Simulation summary

| Formula | Space group | System | experimental value | Theory | Result |
|---|---|---|---|---|---|
| CuTi | No. 187 | at a pressure of 7.5 GPa | - | MS2 | electronic DOS in a window of about ±0.2 eV centered on the Fermi energy 0.968 states/eV per atom; average electron speed at the Fermi level 3.181 10⁵ m/s |
| hafnium orthosilicate (HfSiO4) | No. 4 | (001)-plane biaxial strain: -2% | unstrained HfSiO4 (I41/amd): volume 10.73 Å³/atom (diffraction) | MACE-MPA-0 (machine-learned potential) | mean atomic volume 20 Å^3/atom |